| Compound | Space group | Theory | Remark | Result | observed |
|---|---|---|---|---|---|
| In2B3N2Sb3 | No. 44 | DFT (PBEsol) | doubtful | density of states within about 0.2 eV of the Fermi level 0.306 states/eV per atom | - |
| MgLa2YN | No. 123 | HSE06 hybrid DFT | - | bulk modulus 47 GPa | - |
| silver tetrachlorogallate | No. 82 | MS2 | doubtful: it includes the strain energy of another functional's geometry | energy of formation -0.95 eV per atom | - |
| ZnCd3STe3 | R3m | r2SCAN meta-GGA | - | mean electron mass 0.11 electron masses | - |
| MoNi2 | Cmcm | DFT (PBEsol) | - | lowest optical phonon at the zone centre (negative if imaginary) 99.51 cm⁻¹ | - |
| tribarium silicate | No. 215 | r²SCAN+D4 | - | volume 18.2 Å³ per atom | Ba3SiO5 (I4/mcm): volume = 16.62 Å³/atom (diffraction) |
| titanium digermanide | No. 139 | DFT-LDA | - | lowest optical phonon at the zone centre (negative if imaginary) 137.4 cm⁻¹ | - |
| Ru4NiAl5 | No. 123 | PBEsol+DMFT | - | calculated band gap 0.00 eV | - |